DFT results

- WReSeS3, sheet, uniaxial Δa/a_0 = -2%, with a the shortest lattice vector: LDA (remark: doubtful) work function φ 4.49 eV
- tetragonal ordered Zr0.5Ti0.5O2 (space group I4_1md), at 12 gigapascals: PBEsol cell parameter a 6.548 Å, c lattice constant 6.134 Å, mass per unit volume 5.129 g/cm3, mean nearest-neighbour distance 1.938 Å, minimum distance from Zr to its nearest neighbors 2.019 Å, longest Zr–X distance (X = first-shell neighbor) 2.074 Å; vs lab value: Zr0.5Ti0.5O2 (orthorhombic, Pbcn) at ambient pressure: density = 5.15 g/cm³ (theoretical density from unit cell)
- rhombohedral Ti2InN (space group R-3m): N12 DOS near E_F (about ±0.2 eV) 0.637 states/eV per atom, avg. Fermi velocity v_F 2.540 10⁵ m/s
- monoclinic In5AlNAs5 (space group Cm): PET-OMat-S (machine-learned potential) ΔH_f -0.18 eV/atom
- trigonal Ga6NP4As (space group P3m1): GFN1-xTB (tight binding) average volume per atom 21.2 Å^3/atom
- rock-salt BaS (space group Fm-3m), +2.4% biaxial strain in the (111) plane, other dimensions held: GW (G0W0 from HSE06) theoretical minimum direct band gap 4.116 eV; vs lab value: unstrained BaS (NaCl structure, Fm-3m): smallest direct gap = 3.94 eV (2 K, at X)
- ScGaN2 (space group P3m1), at 6 GPa: GLLB-SC CBM effective mass 0.24 mₑ
- orthorhombic Zr3Ta5N8 (space group Amm2), in the Ta5Nb3N8 lattice: r2SCAN Debye temperature derived from elastic moduli 620.1 K
- tetragonal Ba2NiO3F (space group P4/nmm): HSE06 stiffness matrix element C13 60.89 GPa, stiffness matrix element C33 124.1 GPa, stiffness matrix element C44 36.22 GPa, maximum site-projected spin moment 1.170 μB, Hill-averaged Poisson ratio 0.299, polycrystalline longitudinal sound velocity 4.704 km/s
- rhombohedral silver antimony telluride: HSE12 theoretical electronic band gap 0.00 eV; vs lab value: AgSbTe2 (alloy, Fm-3m): band gap = 0.3 eV (optical reflectance)
- orthorhombic AgFe2SbTe4 (space group Aem2): LDA magnetic moment per atom 0.03 μ_B/atom
- rhombohedral Pb2Zn3S5 (space group R3m), at 3 gigapascals: HSE06 cell parameter a 3.850 Å, c lattice constant 55.42 Å, mass per unit volume 5.398 g/cm3, mean nearest-neighbour distance 2.409 Å, minimum distance from Zn to its nearest neighbors 2.302 Å, longest Zn–X distance (X = first-shell neighbor) 2.425 Å
- monoclinic ordered MgS0.25Se0.5Te0.25 (space group C2): DD-r²SCANH threshold energy for strong absorption (10 per micrometer) 5.243 eV, reflectivity at 589 nm 12.45 %, refractive index at 589 nm 2.090, absorption index k at 589 nm 0.000, refractive index at 193 nm 3.127, absorption index k at 193 nm 1.107
- ZrTi2S (space group Cmcm): optB88-vdW DOS near E_F (about ±0.2 eV) 0.717 states/eV per atom
- monoclinic nickel(II) tungstate: PBEsol average volume per atom 10.4 Å^3/atom; vs lab value: volume = 10.65 Å³/atom (diffraction)
- MgHgSi2As4 (space group Fmm2): HSE06 theoretical electronic band gap 0.58 eV
- rhombohedral MoFeCo4Al2 (space group R-3m): PBEsol ΔH_f -0.27 eV/atom
- tetragonal K2NiCl5 (space group I4mm), in the Rb2NiCl5 lattice: PBEsol magnetic moment per atom 0.12 μ_B/atom
- V2CrGaO6 (space group R3): PET-OMat-S (machine-learned potential) bulk modulus K 196 GPa
- monoclinic YScFe2CGe2 (space group Cm): mBEEF DOS near E_F (about ±0.2 eV) 0.517 states/eV per atom
- Cr2OSBr2 (space group Pmmn): TM (remark: doubtful: it includes the strain energy of another functional's geometry) ΔH_f -1.09 eV/atom
- tetragonal MgAg2F8 (space group I422): r2SCAN threshold energy for strong absorption (10 per micrometer) 2.184 eV, reflectivity at 589 nm 17.32 %, refractive index at 589 nm 2.325, absorption index k at 589 nm 0.439, refractive index at 193 nm 0.777, absorption index k at 193 nm 0.045
- orthorhombic ordered Cd0.2Hg0.8S0.4Se0.6 (space group Imm2): PET-MAD-S 1.6 (machine-learned potential) bulk modulus K 49 GPa
- orthorhombic HfSiO4 (hafnium orthosilicate) (space group Cmmm): GW (G0W0 from HSE06) theoretical electronic band gap 4.37 eV; vs lab value: HfSiO4 (amorphous): band gap = 6.0 eV
- BiTe2I4 (space group P-1): rev-vdW-DF2 average volume per atom 42.2 Å^3/atom
- tetragonal VMn2Ge (space group P4/mmm), biaxial ε_∥ = -2.4%, (100) plane: LDA magnetic moment per atom 0.18 μ_B/atom
- monoclinic Fe2PdMn6 (space group C2/m): r2SCAN (remark: not the ground state; doubtful) DOS near E_F (about ±0.2 eV) 0.862 states/eV per atom, spin polarization around the Fermi energy -6.57 %, maximum site-projected spin moment 3.103 μB
- rhombohedral K4CdAs2 (space group R-3m): evGW@r²SCAN theoretical minimum direct band gap 1.996 eV
- orthorhombic Sc8AsP5S2 (space group Immm): HSEsol theoretical electronic band gap 0.00 eV
- orthorhombic PbSn2HgTe4 (space group Cmmm): PET-MAD-S 1.6 (machine-learned potential) bulk modulus K 41 GPa
- orthorhombic ScNaSnS4 (space group Imma): HSE06 ΔH_f -1.24 eV/atom
- monoclinic ordered ZnS0.5Se0.25Te0.25 (space group C2): Stillinger-Weber (force field) average volume per atom 22.8 Å^3/atom